Calculated properties

Formula  Space group  Case  lab value  Functional  Remark  Result
Ga₂SSe  Imm2  two-dimensional (2D) nanosheet, 1-layer  -  r²SCAN  doubtful  hole mass (harmonic mean over directions) 3.116 m_e
Al₂GeMgN₄  I4̄2m  -  -  GGA-PBEsol  doubtful  hole mass (harmonic mean over directions) 0.704 m_e
O₅SrZn₄  C2/m  -  -  GGA-PBEsol  doubtful  hole mass (harmonic mean over directions) 0.875 m_e
GaAl2As2Sb  Imm2  -  -  GGA-PBEsol  doubtful  hole mass (harmonic mean over directions) 0.168 m_e
O₈SiSrV₂  P3̄  -  -  optB86b-vdW  doubtful  hole mass (harmonic mean over directions) 1.813 m_e
AsCd₄ISe₂  I4̄2m  -  -  optPBE-vdW  doubtful  hole mass (harmonic mean over directions) 0.123 m_e
Cl₃I₂In₅  C2/m  -  -  r²SCAN  -  hole mass (harmonic mean over directions) 0.372 m_e
silicon monoselenide  Cmc2₁  -  -  r2SCAN+D3(BJ)  -  hole mass (harmonic mean over directions) 1.025 m_e
orthorhombic cesium lead bromide  -  -  hole mass 0.26 m_e (angle-resolved photoelectron spectroscopy)  r²SCAN  -  hole mass (harmonic mean over directions) 1.573 m_e
As₂Ba₃La₃PSe₃  Cm  -  -  r²SCAN  -  hole mass (harmonic mean over directions) 0.588 m_e; shear modulus (Hill average) 31.14 GPa; Young's modulus (Hill average) 77.78 GPa; energy of mixing from BaLaPSe and BaLaAsSe in the R3m structure 0.599 meV/atom; Poisson's ratio (Hill average) 0.249; longitudinal speed of sound in a polycrystal 4.210 km/s
YAlN2  P4/mmm  -  -  HSE  -  hole mass (harmonic mean over directions) 0.317 m_e; energy of mixing from YN and AlN in the Fm-3m structure 514.1 meV/atom
MoReS₄  Pm  two-dimensional (2D) nanosheet, 1-layer  -  r2SCAN+D3(BJ)  -  hole mass (harmonic mean over directions) 1.028 m_e
BrCoSe  C2/m  two-dimensional (2D) nanosheet, number of layers: 2  -  rVV10  -  hole mass (harmonic mean over directions) 1.813 m_e
AsP3Se6  Cm  -  -  r2SCAN+D3(BJ)  doubtful  hole mass (harmonic mean over directions) 0.479 m_e
molybdenum ditelluride  P6̄m2  two-dimensional (2D) nanosheet, number of layers: 3  -  r2SCAN+rVV10  doubtful  hole mass (harmonic mean over directions) 2.390 m_e
GaIn₂P₂Sb  Imm2  -  -  mBEEF  -  hole mass (harmonic mean over directions) 0.119 m_e
Ca₂N₃Nb  C2/c  -  -  GGA-PBEsol  -  hole mass (harmonic mean over directions) 0.557 m_e; shear modulus (Hill average) 51.89 GPa; Young's modulus (Hill average) 136.7 GPa; Poisson's ratio (Hill average) 0.317; longitudinal speed of sound in a polycrystal 7.013 km/s
F₂O₄SSeTl₂  Pm  -  -  EV93  doubtful  hole mass (harmonic mean over directions) 2.369 m_e
Al₂As₄MgSn  I4̄2m  -  -  GGA-PBEsol  -  hole mass (harmonic mean over directions) 0.189 m_e; shear modulus (Hill average) 28.73 GPa; Young's modulus (Hill average) 74.55 GPa; elastic constant C11 86.15 GPa; elastic constant C12 48.93 GPa; elastic constant C13 48.58 GPa
CaIMgSb  R3̄m  two-dimensional (2D) nanosheet, number of layers: 2  -  rMS-RPBEl  -  hole mass (harmonic mean over directions) 0.316 m_e
CuS2C2O6F6  P-1  -  -  HISS  doubtful  hole mass (harmonic mean over directions) 2.618 m_e
Cd₃Mg₂S₂Se₃  Cm  -  -  GGA-PBEsol  -  hole mass (harmonic mean over directions) 0.558 m_e; shear modulus (Hill average) 16.17 GPa; Young's modulus (Hill average) 44.06 GPa; Poisson's ratio (Hill average) 0.362; longitudinal speed of sound in a polycrystal 4.115 km/s
Al₂B₃GaN₆  P31m  -  -  DFT-LDA  -  hole mass (harmonic mean over directions) 0.873 m_e
ClI₂InPb  Cmcm  two-dimensional (2D) nanosheet, 1-layer  -  SOGGA  -  hole mass (harmonic mean over directions) 0.662 m_e
CdMg₂O₄Zn  P3m1  -  -  r2SCAN+D3(BJ)  -  hole mass (harmonic mean over directions) 1.099 m_e
Ag₂CaS₄Sn  I4̄2m  -  -  r²SCAN  doubtful  hole mass (harmonic mean over directions) 0.614 m_e
Cs2OsO2Cl4  I4/mmm  -  -  SG4  -  hole mass (harmonic mean over directions) 3.080 m_e
Ca4GeTe4Se  I4  -  -  GGA-PBEsol  -  hole mass (harmonic mean over directions) 0.683 m_e; energy of mixing from Ca4GeSe5 and Ca4GeTe5 in the I4 structure 12.73 meV/atom
Cd3Zn2TeSe4  Cm  -  -  r²SCAN  doubtful  hole mass (harmonic mean over directions) 0.276 m_e
BaMgLaBiO5  Imm2  -  -  TPSS  doubtful  hole mass (harmonic mean over directions) 1.677 m_e
Al₃AsInPSb₂  Amm2  -  -  r2SCAN+rVV10  -  hole mass (harmonic mean over directions) 0.214 m_e
Bi₅S₃SbTe₆  Cm  two-dimensional (2D) nanosheet, 1-layer  -  DFT-LDA  -  hole mass (harmonic mean over directions) 0.312 m_e